According to SevenNet-l3i5 (machine-learned potential), Ru₃Sb (ruthenium antimonide) (Pm3̄m, cubic) (cell parameters taken from Ni₃Sb) has a G_Hill of 89.18 GPa, a polycrystalline Young's modulus (Hill) of 252.1 GPa, a C11 of 528.3 GPa, a C12 of 463.5 GPa, a C44 of 170.6 GPa and a ν_VRH of 0.413.
According to SevenNet-0+D3(BJ) (machine-learned potential), ScIn₃O₆ (scandium indium oxide) (R3, rhombohedral) has a G_Hill of 57.04 GPa, a polycrystalline Young's modulus (Hill) of 153.0 GPa, a C11 of 261.0 GPa, a C12 of 146.1 GPa, a C13 of 114.8 GPa and a C33 of 197.2 GPa.
According to SevenNet-l3i5 (machine-learned potential), MgCd2S3 (P3m1) has a G_Hill of 15.83 GPa, a polycrystalline Young's modulus (Hill) of 43.13 GPa, a C11 of 78.15 GPa, a C12 of 41.91 GPa, a C13 of 36.62 GPa and a C33 of 82.39 GPa.
According to PBE+SOC, B1 barium oxide has a G_Hill of 39.50 GPa, a polycrystalline Young's modulus (Hill) of 99.90 GPa, a C11 of 125.9 GPa, a C12 of 43.10 GPa, a C44 of 38.30 GPa and a ν_VRH of 0.265. Experiment gives it a shear modulus of 36 GPa (cubic, single crystal, 298 K, Hill average from single-crystal moduli), a C11 of 125.7 GPa (single crystal, 293 K, ultrasonic), a C12 of 48.1 GPa (single crystal, 293 K, ultrasonic), a C44 of 34.4 GPa (rocksalt) and a Poisson's ratio of 0.282 (rock salt, 280 K, adiabatic, Hill average of single-crystal constants, ultrasonic pulse).
According to PBEsol, NaCu3S2 (C2/m) has a G_Hill of 17.42 GPa, a polycrystalline Young's modulus (Hill) of 47.04 GPa, a ν_VRH of 0.350, a v_L (polycrystal) of 3.954 km/s and an aggregate shear-wave velocity V_S of 1.898 km/s.
According to GFN1-xTB (tight binding), rock-salt silicon carbide has a G_Hill of 203.2 GPa, a polycrystalline Young's modulus (Hill) of 475.1 GPa and an energy difference ΔE with respect to the P63mc phase of 821.0 meV atom⁻¹. As measured, SiC (phase not stated) has a shear modulus of 179 GPa (298 K). As measured, SiC (α (hexagonal), P63mc) has a Young's modulus of 440 GPa.
At the EAM (force field) level, gamma′-trinickel aluminide (Pm3̄m, cubic) shows a G_Hill of 43.52 GPa, a polycrystalline Young's modulus (Hill) of 115.8 GPa, a C11 of 146.2 GPa, a C12 of 98.28 GPa and a C44 of 64.85 GPa. As measured, it has a shear modulus of 77.3 GPa (L1_2), a Young's modulus of 203.1 GPa (L1_2), a C11 of 224.3 GPa (cubic L12, single crystal), a C12 of 148.6 GPa (cubic L12, single crystal) and a C44 of 120 GPa (γ').
At the PET-MAD-S 1.6 (machine-learned potential) level, ordered Cd₀.₅Hg₀.₅S (P4̄m2, tetragonal) shows a G_Hill of 12.61 GPa, a polycrystalline Young's modulus (Hill) of 35.22 GPa, a C11 of 79.72 GPa, a C12 of 39.35 GPa, a C13 of 52.52 GPa and a C33 of 64.12 GPa.
At the MACE-MPA-0 (machine-learned potential) level, Mn₂RuPtSb₂ (manganese ruthenium platinum antimonide) (Pmn2₁, orthorhombic) shows a G_Hill of 18.35 GPa and a polycrystalline Young's modulus (Hill) of 50.65 GPa.
At the PBEsol level, BaCaTi₂O₆ (barium calcium titanium oxide) (Fm3̄m, cubic) (cell parameters taken from BaSrTi₂O₆) shows a G_Hill of 109.6 GPa, a polycrystalline Young's modulus (Hill) of 271.1 GPa, a C11 of 314.2 GPa, a C12 of 100.3 GPa and a C44 of 111.4 GPa.
At the PET-MAD-S 1.6 (machine-learned potential) level, intermetallic PdAuSn₈ (C222, orthorhombic) shows a G_Hill of 19.11 GPa, a polycrystalline Young's modulus (Hill) of 51.32 GPa, a ν_VRH of 0.343, a v_L (polycrystal) of 3.089 km/s, an aggregate shear-wave velocity V_S of 1.512 km/s and an elastic Debye temperature θ_D of 173.2 K.
At the PET-OMat-S (machine-learned potential) level, intermetallic RuFe (Pm3̄m, cubic) shows a G_Hill of 91.36 GPa, a polycrystalline Young's modulus (Hill) of 235.0 GPa, a C11 of 243.8 GPa, a C12 of 152.7 GPa, a C44 of 145.1 GPa and a ν_VRH of 0.286.
According to MACE-MPA-0 (machine-learned potential), intermetallic MnFeNi₆ (Fm3̄m, cubic) has a G_Hill of 104.2 GPa, a polycrystalline Young's modulus (Hill) of 268.3 GPa, a C11 of 306.9 GPa, a C12 of 162.5 GPa, a C44 of 133.2 GPa and a ν_VRH of 0.288.
At the PBE+D3(BJ) level, LiOH (lithium hydroxide) (P4/nmm, tetragonal) shows a G_Hill of 12.61 GPa, a polycrystalline Young's modulus (Hill) of 32.59 GPa and an energy difference ΔE with respect to the Cmcm phase of -57.65 meV atom⁻¹.
According to PBE, Sc₃BPb (Pm3̄m, cubic) has a G_Hill of 65.53 GPa, a polycrystalline Young's modulus (Hill) of 153.9 GPa, a C11 of 183.1 GPa, a C12 of 26.51 GPa, a C44 of 58.16 GPa and a ν_VRH of 0.174.
At the PBE level, C (Fd-3m) shows a G_Hill of 518.7 GPa, a polycrystalline Young's modulus (Hill) of 1114 GPa, a C11 of 1053 GPa, a C12 of 127.1 GPa and a C44 of 559.6 GPa. In experiments on C (Fd-3m), the shear modulus is 534 GPa (diamond, natural diamond), the Young's modulus is 1000 GPa (diamond, 298 K), the C11 is 1076 GPa (diamond, 300 K), the C12 is 125 GPa (diamond, 300 K) and the C44 is 575.8 GPa (diamond, single crystal, 298 K).
At the PBEsol level, Li₇BiO₆ (lithium bismuth oxide) (R3, rhombohedral) (cell parameters taken from Li₇NbO₆) shows a G_Hill of 55.64 GPa, a polycrystalline Young's modulus (Hill) of 143.4 GPa, a C11 of 174.1 GPa, a C12 of 77.25 GPa and a C13 of 82.73 GPa.
At the PET-MAD-S 1.6 (machine-learned potential) level, Sn₄GeS₃Te₂ (Cm, monoclinic) (remark: doubtful: it relaxed to a cell whose proportions differ from the given one's by over 8%) shows a G_Hill of 17.30 GPa, a polycrystalline Young's modulus (Hill) of 43.22 GPa, a ν_VRH of 0.249, a v_L (polycrystal) of 3.101 km/s, an aggregate shear-wave velocity V_S of 1.792 km/s and an elastic Debye temperature θ_D of 195.7 K.
According to PET-MAD-S 1.6 (machine-learned potential), ZrSiN₂ (P4/mmm, tetragonal) has a G_Hill of 99.09 GPa, a polycrystalline Young's modulus (Hill) of 255.0 GPa, a C11 of 349.6 GPa, a C12 of 137.2 GPa, a C13 of 109.1 GPa and a C33 of 382.0 GPa.
At the PET-MAD-S 1.6 (machine-learned potential) level, TiRe3S4Te4 (R3m) shows a G_Hill of 25.87 GPa, a polycrystalline Young's modulus (Hill) of 68.03 GPa, a C11 of 119.5 GPa, a C12 of 58.53 GPa, a C13 of 31.53 GPa and a C33 of 85.38 GPa.
According to PBE, Ge3Si3N8 (R3) has a G_Hill of 122.1 GPa, a polycrystalline Young's modulus (Hill) of 308.7 GPa, a C11 of 410.6 GPa, a C12 of 133.5 GPa and a C13 of 104.9 GPa.
According to MACE-MPA-0 (machine-learned potential), Hf₂VN₃ (hafnium vanadium nitride) (I4/mmm, tetragonal) has a G_Hill of 116.5 GPa, a polycrystalline Young's modulus (Hill) of 304.7 GPa, a C11 of 437.8 GPa, a C12 of 181.8 GPa, a C13 of 176.6 GPa and a C33 of 428.7 GPa.
At the MACE-MPA-0 (machine-learned potential) level, cubic perovskite lead titanate (Pm-3m starting model) shows a G_Hill of 89.14 GPa, a polycrystalline Young's modulus (Hill) of 228.8 GPa, an energy difference ΔE with respect to the P4mm phase of 47.41 meV atom⁻¹, a ν_VRH of 0.283, a v_L (polycrystal) of 6.067 km/s and an aggregate shear-wave velocity V_S of 3.335 km/s. Experimentally, PbTiO3 (P4mm) has a Young's modulus of 81 GPa (298 K). Experimentally, PbTiO3 (tetragonal perovskite, P4mm) has a Poisson's ratio of 0.2.
At the MACE-MPA-0 (machine-learned potential) level, intermetallic NiFeCo (I4mm, tetragonal) shows a G_Hill of 71.88 GPa, a polycrystalline Young's modulus (Hill) of 189.4 GPa, a C11 of 299.1 GPa, a C12 of 70.51 GPa, a C13 of 141.6 GPa and a C33 of 251.7 GPa. In the lab, NiFeCo (alloy, Fm-3m) shows a shear modulus of 65 GPa (isotropic average from single-crystal sound velocities) and a Young's modulus of 174 GPa (isotropic average from single-crystal sound velocities).
At the PBE level, rock-salt LaP (Fm-3m) shows a G_Hill of 46.18 GPa, a polycrystalline Young's modulus (Hill) of 114.7 GPa, a C11 of 166.5 GPa, a C12 of 27.87 GPa and a C44 of 35.00 GPa.
At the PBE level, S (sulfur) (P3₁21, trigonal) shows a G_Hill of 8.04 GPa, a polycrystalline Young's modulus (Hill) of 20.49 GPa, a C11 of 12.24 GPa, a C12 of 5.67 GPa and a C13 of 9.99 GPa. In experiments on S (Fddd), the Young's modulus is 19.4 GPa. In experiments on S (orthorhombic, Fddd), the shear modulus is 5.3 GPa (single crystal, 298 K, isotropic average).
At the SevenNet-0 (machine-learned potential) level, Cd₆S₅Se (P3m1, trigonal) shows a G_Hill of 11.99 GPa, a polycrystalline Young's modulus (Hill) of 33.24 GPa, a C11 of 63.61 GPa, a C12 of 42.81 GPa, a C13 of 36.24 GPa and a C33 of 80.04 GPa.
At the PET-OMat-S (machine-learned potential) level, Mn₂PdCdSb₂ (manganese palladium cadmium antimonide) (R3m, rhombohedral) (remark: not the ground state) shows a G_Hill of 7.67 GPa, a polycrystalline Young's modulus (Hill) of 22.13 GPa, a C11 of 79.35 GPa, a C12 of 51.62 GPa, a C13 of 57.97 GPa and a C33 of 76.93 GPa.
According to PBEsol, chalcopyrite AgGaSe2 (I-42d) has a G_Hill of 18.66 GPa, a polycrystalline Young's modulus (Hill) of 50.77 GPa, a C11 of 79.51 GPa, a C12 of 53.90 GPa and a C13 of 52.39 GPa. As measured, it has a C11 of 80.1 GPa (inelastic neutron scattering), a C12 of 51.6 GPa (inelastic neutron scattering) and a C13 of 52.6 GPa (inelastic neutron scattering).
At the SevenNet-l3i5 (machine-learned potential) level, ZrHf₄CN₄ (R3m, rhombohedral) shows a G_Hill of 129.9 GPa, a polycrystalline Young's modulus (Hill) of 333.9 GPa, a C11 of 430.4 GPa, a C12 of 174.1 GPa, a C13 of 183.2 GPa and a C33 of 393.8 GPa.
At the GFN1-xTB (tight binding) level, GaAlAs2 (P3m1) shows a G_Hill of 29.42 GPa, a polycrystalline Young's modulus (Hill) of 76.11 GPa, a C11 of 104.7 GPa, a C12 of 46.45 GPa, a C13 of 31.66 GPa and a C33 of 124.3 GPa.
According to PET-OMat-S (machine-learned potential), Hf₂Nb₂VN₅ (hafnium niobium vanadium nitride) (I4/mmm, tetragonal) has a G_Hill of 124.4 GPa, a polycrystalline Young's modulus (Hill) of 323.0 GPa, a C11 of 417.3 GPa, a C12 of 244.3 GPa, a C13 of 135.4 GPa and a C33 of 535.6 GPa.